First-principles data

GeTe (Ibam)
functional: HSE06 hybrid DFT
remark: doubtful: the step to a band edge, which was taken from another method's bands, may not hold here
calculated band gap: 0.46 eV
observed: GeTe (R3m): optical gap = 0.8 eV (crystalline, approximate absorption edge, probably Burstein-shifted above the true gap)

hafnium zirconium sulfide Hf₂ZrS₆ (C2/m)
functional: optB88-vdW
remark: doubtful
mean electron mass: 0.58 m_e

Ti2NbN3 (I4/mmm), (001) surface, 12.8 Å film
functional: r2SCAN+rVV10
remark: doubtful: it includes the strain energy of another functional's geometry
surface energy: 1.87 J/m2

magnesium nickel oxide MgNiO₂ (R3̄m), neutral hydrogen interstitial, simulation box of 28 atoms
functional: PBE0
calculated widest gap near the Fermi level: 3.820 eV
calculated gap between filled and empty levels: 3.820 eV
net spin moment of the cell: 13 μB
largest spin moment on one atom: 1.699 μB

Co2NiSi6 (Immm), (100) surface, 3.8 Å film
functional: r2SCAN meta-GGA
work function: 4.79 eV

cesium chromium sulfide CsCrS₂ (R3̄m), substitutional antimony impurity at the sulfur site, 1-in-14 replacement
functional: r2SCAN meta-GGA
calculated gap between filled and empty levels: 0.204 eV

yttrium scandium indium nitride YScInN₃ (P3m1)
functional: r2SCAN meta-GGA
remark: doubtful
hole mass (harmonic mean over directions): 0.436 m_e

titanium niobium carbide TiNbC₂ (R3̄m), substitutional phosphorus impurity at the carbon site, 1-in-14 replacement
functional: GGA-PBEsol
density of states within about 0.4 eV of the Fermi level: 0.332 states/eV per atom

ReMoO6 (P4mm)
functional: GGA-PBEsol
density of states within about 0.4 eV of the Fermi level: 0.163 states/eV per atom

MnFeCo₂Ni₄ intermetallic (Pmm2), substitutional copper impurity at the cobalt site (next to 2 Co, 2 Fe, 2 Mn and 6 Ni), x_Cu = 25%
functional: r2SCAN meta-GGA
density of states within about 0.4 eV of the Fermi level: 0.656 states/eV per atom
spin polarisation near the Fermi level: -52.47 %
net spin moment of the cell: 23.49 μB
largest spin moment on one atom: 3.467 μB

cadmium mercury zinc sulfide CdHg₂ZnS₄ (Amm2), neutral lithium interstitial, 32-atom cell, chemical potentials of the pure elements
functional: PET-OMAD-S (machine-learned potential)
defect formation energy: -1.19 eV

orthorhombic BaI₂(001) (Pnma), film thickness 21.1 Å
functional: GGA-PBEsol
electron affinity: 2.36 eV

BNbO₄(110) (I4₁/amd), film thickness 8.9 Å
functional: PW91
electron affinity: 5.27 eV

barium silicide BaSi (Cmcm), (001) surface plane, film thickness 16.4 Å
functional: rSCAN
calculated band gap: 0.00 eV

Mg3Se2S (Cmc21), (010) surface, 10.8 Å film
functional: GGA-PBEsol
ionization energy: 6.25 eV

RbAuBr3 (C2/m)
functional: GGA-PBE
calculated smallest direct gap: 0.774 eV

aluminum nitride AlN
functional: r2SCAN meta-GGA
calculated band gap: 4.72 eV
observed: band gap = 6.2 eV (wurtzite, 298 K)

WMoSeTe₃ (P3m1), neutral molybdenum-on-selenium antisite, 24-atom cell, chemical potentials of the pure elements
functional: DFT-LDA
remark: doubtful: it includes the strain energy of another functional's geometry
defect formation energy: 5.04 eV

BiSI(010) (Pnma), film thickness 4.2 Å
functional: PW91
electron affinity: 4.51 eV
observed: BiSI (Pnma): electron affinity = 4.3 eV (film, nanostructure, UPS ionisation energy minus optical gap)

magnesium indium antimonide MgIn₂Sb (Cm)
functional: GGA-PBEsol
volume: 25.4 Å³/atom

α-quartz SiO₂(0001), film thickness 9.1 Å
functional: HSE06@PBE
calculated band gap: 5.64 eV
observed: bulk SiO2 (quartz, P3121): band gap = 9.0 eV (approximate)

Sc2In2AlN5 (Imm2), (010) surface, 4.6 Å film
functional: GGA-PBE
electron affinity: 3.32 eV

magnesium zinc oxide Mg₃ZnO₄ (R3̄m), (112̄0) surface plane, film thickness 6.0 Å
functional: GGA-PBEsol
ionization energy: 4.82 eV

Mo₃Se₂S₄, neutral sulfur-on-selenium antisite in a sheet, simulation box of 36 atoms
functional: HSE06 hybrid DFT
calculated widest gap near the Fermi level: 2.132 eV
calculated gap between filled and empty levels: 2.132 eV

TiGeSi(010) (Imm2), film thickness 5.2 Å
functional: r2SCAN meta-GGA
remark: doubtful: it includes the strain energy of another functional's geometry
surface energy: 1.68 J/m2

iridium cobalt germanide IrCoGe₂ (P2₁)
functional: MACE-MPA-0 (machine-learned potential)
energy of formation: -0.19 eV/atom

ZrSnS4 (P2/m), sheet, 1 layer
functional: HSE06 hybrid DFT
calculated band gap: 1.12 eV

tin silicide Sn₃Si (R3m)
functional: GGA-PBE
calculated band gap: 0.00 eV

Fe₆PtPd intermetallic (P4/mmm), substitutional nickel impurity at the iron site (site 2 of 2), 1-in-24 replacement
functional: GGA-PBEsol
lattice constant a: 5.193 Å
lattice constant c: 3.666 Å
mean distance from the doped site to its 12 nearest neighbours: 2.564 Å
change in volume per atom: -0.199 %

Bi₂S₂ICl (Pmn2₁)
functional: PBE+D3(BJ)
hole mass (harmonic mean over directions): 0.856 m_e
energy of mixing from BiSCl and BiSI in the Pnma structure: 6.973 meV/atom

magnesium zinc oxide MgZnO₂ (P3m1), (112̄0) surface plane, film thickness 9.8 Å
functional: DFT-LDA
ionization energy: 6.02 eV

CoCuGeSi(010) (Pmn2₁), film thickness 11.3 Å
functional: GGA-PBE
mean distance to the nearest neighbour: 2.339 Å
distance between the film's outermost nuclei: 10.57 Å
shortest distance between two atoms: 2.255 Å